Mo-Ir-Rh-Ni compound Mo12IrRhNi2 (Fm-3, #202)
functional: DFT-PBE
volume: 15 Å³/atom

KAlF4 (potassium aluminum fluoride) (I-4m2, #119), (1 0 0) facet, 7.3 Å film
functional: r2SCAN+rVV10
surface energy: 0.3 J/m2

CdHg2S3 (cadmium mercury sulfide) (P3m1, #156), substitutional In on the Cd site (InCd), 1 in 4
functional: DFT-PBEsol
calculated gap between filled and empty levels: 0.000 eV

AlInBPAs2 (C2221, #20)
functional: DFT-PBE
density: 4.418 g/cm³
mean distance to the nearest neighbour: 2.311 Å
lattice constant a: 5.420 Å
lattice constant b: 17.04 Å
lattice constant c: 5.426 Å
mean distance from In to its 4 nearest neighbours: 2.554 Å

Zr2Fe (I4/mcm), (101) surface, 4.2 Å film
functional: DFT-r2SCAN
work function: 3.6 eV

Ge2SSe (Pmc21, #26), two-dimensional structure, 2 layers
functional: DFT (LDA)
calculated band gap: 1.1 eV
measured: bulk Ge2SSe (alloy, Pnma): band gap = 1.28 eV (optical absorption)

Ta-Nb compound TaNb (Cmmm, #65), (0 1 0) facet, 13.9 Å film
functional: DFT-PBEsol
density of states within about 0.2 eV of the Fermi level: 1.353 states/eV per atom

InGaSe2 (Cm), sheet, 3 layers
functional: PBEsol+D3
electron affinity: 4.1 eV

HfNbCrN3 (hafnium niobium chromium nitride) (P3m1, #156), neutral Cr vacancy defect (VCr), 24-atom cell
functional: DFT-PBE
mean outward shift of the defect site's first shell of neighbours: 0.088 Å
largest shift of a host atom: 0.143 Å

Al2Ga4PN5 (P1)
functional: DFT-PBEsol
density: 4.856 g/cm³
mean distance to the nearest neighbour: 1.948 Å
lattice constant a: 5.642 Å
lattice constant b: 5.658 Å
lattice constant c: 5.659 Å
mean distance from Ga to its 3 nearest neighbours: 1.976 Å

kotoite (Mg3B2O6), neutral Mg vacancy defect (VMg) (site 1 of 2), 44-atom cell
functional: DFT-PBEsol
net spin moment of the cell: 2 μB
largest spin moment on one atom: 0.206 μB

Sr2ZrMnO6 (strontium zirconium manganese oxide) (P4/mmm, #123)
functional: DFT (LDA)
largest spin moment on one atom: 2.593 μB

WTiO4 (tungsten titanium oxide) (I-4m2, #119), (1 0 0) facet, 7.8 Å film
functional: DFT-PBE
calculated band gap: 0.0 eV

SnSi5C6 (P3m1, #156)
functional: PET-MAD-S 1.6 (machine-learned potential)
formation energy: -0.1 eV/atom

Ga4AlAs5 (gallium aluminum arsenide) (Cm, #8), (0 1 0) facet, 8.2 Å film
functional: AM05
remark: doubtful: it includes the strain energy of another functional's geometry
surface energy: 0.7 J/m2

A15 Cr3Ir
functional: DFT (LDA)
density of states within about 0.4 eV of the Fermi level: 1.383 states/eV per atom

CuPt-ordered GaInAs2(11-20) (R3m, #160), 4.2 Å film
functional: DFT-PBEsol
surface energy: 0.5 J/m2

WGeSi (Cmcm), Sn substituting for Si, 1 in 12
functional: DFT-r2SCAN
density of states within about 0.4 eV of the Fermi level: 0.174 states/eV per atom

ZrTiN2 (zirconium titanium nitride) (P4/mmm, #123), neutral Ti vacancy defect (VTi), 32-atom cell, from the pure elements
functional: DFT-r2SCAN
formation energy: 2.5 eV

MgPtO2 (magnesium platinum oxide) (R-3m, #166), (11-20) facet, 5.9 Å film
functional: MACE-MPA-0 (machine-learned potential)
surface energy: 0.9 J/m2

MnRuP2 (manganese ruthenium phosphide) (Pmn21, #31), (1 0 0) facet, 7.4 Å film
functional: DFT-PBEsol
remark: doubtful
surface energy: 2.1 J/m2

RbScO2 (rubidium scandium oxide) (P63/mmc, #194), (11-20) facet, 6.6 Å film
functional: DFT-r2SCAN
calculated band gap: 2.9 eV

Sr3MgIrO6 (strontium magnesium iridium oxide) (R-3c, #167)
functional: DFT (LDA)
calculated band gap: 0.0 eV

Ag-Pt compound Ag3Pt (Pm-3m, #221)
functional: EAM (force field)
volume: 16 Å³/atom

Ga2SbBi (R3m), (11-20) surface, 6.7 Å film
functional: PET-OMAD-S (machine-learned potential)
surface energy: 0.4 J/m2

NbOI2 (C2, #5), two-dimensional structure, 1 layer
functional: r2SCAN+D3(BJ)
cleavage energy: 0.3 J/m2

cubic SrCl2(1 1 0), 12.2 Å film
functional: HSE06@PBE
electron affinity: 1.3 eV

Bi4Te3Se3, neutral Te-on-Se antisite defect (TeSe) (3-fold site) in a sheet, 20-atom cell
functional: DFT-HSE06
calculated widest gap near the Fermi level: 1.377 eV
calculated gap between filled and empty levels: 1.377 eV

W-Mo-Ru compound WMoRu6 (P-6m2, #187), neutral W-on-Ru antisite defect (WRu) (site 2 of 2), 24-atom cell, from the pure elements
functional: MACE-MPA-0 (machine-learned potential)
formation energy: 0.6 eV

In2GaAlS6 (R3)
functional: DFT-PBEsol
formation energy: -0.7 eV/atom

Ag-Zn compound Ag3Zn (Pm-3m, #221), (1 1 1) facet, 6.9 Å film
functional: vdW-DF
work function: 4.1 eV

WTe2 (tungsten telluride), two-dimensional structure
functional: DFT (LDA)
ionization potential: 5.0 eV